Simulation summary

With PET-MAD-S 1.6 (machine-learned potential), we obtain for orthorhombic CdB4Sn (No. 47) (remark: doubtful: it relaxed to a cell whose proportions differ from the given one's by over 8%) a volume of 11.9 Å³ per atom. With rigid-ion Morse (force field), we obtain for GeSi2O6 (C2) a volume of 13.7 Å³ per atom. Calculations on trigonal GeBiSb3S7 (No. 156) with rVV10 yield a volume of 24.8 Å³ per atom. With DFT-LDA, we obtain for trigonal ordered WSe0.5Te1.5 (No. 156) a volume of 22.9 Å³ per atom. With DFT (PBEsol), we obtain for trigonal titanium molybdenum nitride TiMoN2 (No. 164) (+1% biaxial strain in the (0001) plane) a volume of 9.8 Å³ per atom. Calculations on tetragonal scandium manganese aluminum oxide Sc2MnAlO6 (No. 123) (at 8 GPa) with PET-OMat-S (machine-learned potential) yield a volume of 9.8 Å³ per atom. In experiments on MgO (Fm-3m), the volume is 9.44 Å³/atom (diffraction). Calculations on wurtzite magnesium monoxide with DFT (PBEsol) yield a volume of 11.8 Å³ per atom. Calculations on tetragonal Pd-Ni-Al compound PdNi9Al2 (No. 123) (-1% biaxial strain in the (001) plane) with EAM (force field) yield a volume of 12.0 Å³ per atom. With PBE+D3, we obtain for monoclinic cadmium zinc oxide CdZn2O3 (No. 8) (+1.5% uniaxial strain along [100]) a volume of 13.6 Å³ per atom. Calculations on trigonal MoSSe (No. 156) with MACE-MPA-0+D3(BJ) (machine-learned potential) yield a volume of 18.9 Å³ per atom. Calculations on trigonal TaWSe3Te (No. 156) (+2% uniaxial strain along [1-100]) with rev-vdW-DF2 yield a volume of 22.8 Å³ per atom. With GFN1-xTB (tight binding), we obtain for rhombohedral ordered Sn0.125Ge0.125Si0.75 (No. 160) a volume of 23.2 Å³ per atom. With PBE+D3(BJ), we obtain for InGaSe2 (R3m) a volume of 26.8 Å³ per atom. Experiment gives AlYO3 (P63/mmc) at ambient pressure a volume of 12.34 Å³/atom (diffraction). With revPBE, we obtain for AlYO3 (P3m1) (at 6 GPa) a volume of 12.0 Å³ per atom. Calculations on trigonal titanium tantalum niobium carbide Ti3Ta2Nb3C4 (No. 156) (+1.2% biaxial strain in the (0001) plane) with PET-OMAD-S (machine-learned potential) yield a volume of 13.6 Å³ per atom. With DFT (PBE), we obtain for orthorhombic Nb8C3N5 (No. 47) (+1.5% biaxial strain in the (001) plane) a volume of 11.2 Å³ per atom. Experiment gives Al2Cu (I4/mcm) a volume of 14.96 Å³/atom (diffraction). Calculations on fluorite-type Al2Cu (Fm-3m) with DFT (PBE) yield a volume of 16.1 Å³ per atom. Experiment gives unstrained TaIr3 (Pm-3m) a volume of 14.67 Å³/atom (diffraction). With SCAN, we obtain for L12 TaIr3 (Pm-3m) (+1.5% biaxial strain in the (001) plane) a volume of 14.5 Å³ per atom. Calculations on Cd3S2Se (R3) with DFT (PBEsol) yield a volume of 25.9 Å³ per atom. As measured, unstrained ZnTe (F-43m) has a volume of 28.22 Å³/atom (diffraction). Calculations on zinc telluride (ZnTe) (+3% uniaxial strain along [110]) with r2SCAN meta-GGA yield a volume of 28.7 Å³ per atom. Experimentally, unstrained CuRh2O4 (I41/amd) has a volume of 10.76 Å³/atom (295 K, diffraction). Calculations on cubic copper rhodium oxide CuRh2O4 (No. 227) (-0.5% biaxial strain in the (001) plane) with MACE-MPA-0 (machine-learned potential) yield a volume of 11.4 Å³ per atom. With DFT (PBEsol), we obtain for monoclinic In-Al compound In2Al5 (No. 12) a volume of 19.4 Å³ per atom. With RPBE, we obtain for Mo2SiGe3 (Amm2) a volume of 15.4 Å³ per atom. Calculations on orthorhombic AlB5As6 (No. 38) with PBE+D3(BJ) yield a volume of 18.8 Å³ per atom. Calculations on rock-salt caesium bromide (No. 225) (at 1 GPa) with SCAN yield a volume of 45.2 Å³ per atom. With DFT (PBEsol), we obtain for rhombohedral ordered Ga0.5Al0.5 (No. 166) (+3% biaxial strain in the (10-10) plane) a volume of 16.8 Å³ per atom. With DFT (PBEsol), we obtain for trigonal ordered Ge0.25Si0.75O2 (No. 143) (at 1.5 GPa) a volume of 15.6 Å³ per atom. With DFT (PBE), we obtain for tetragonal Cu-In-Sn compound Cu6InSn (No. 123) (-0.5% biaxial strain in the (001) plane) a volume of 14.5 Å³ per atom. With PET-MAD-S 1.6 (machine-learned potential), we obtain for Ti4NbN5 (R-3m) (+0.75% uniaxial strain along [11-20]) a volume of 9.8 Å³ per atom. With rSCAN, we obtain for cubic Mg-Bi compound Mg3Bi (No. 221) a volume of 24.1 Å³ per atom. Calculations on tetragonal lithium tantalum vanadium oxide Li2TaVO6 (No. 83) with PET-OMat-S (machine-learned potential) yield a volume of 10.8 Å³ per atom. Calculations on Ga4AlP5 (Cm) with DFT (PBE) yield a volume of 20.9 Å³ per atom.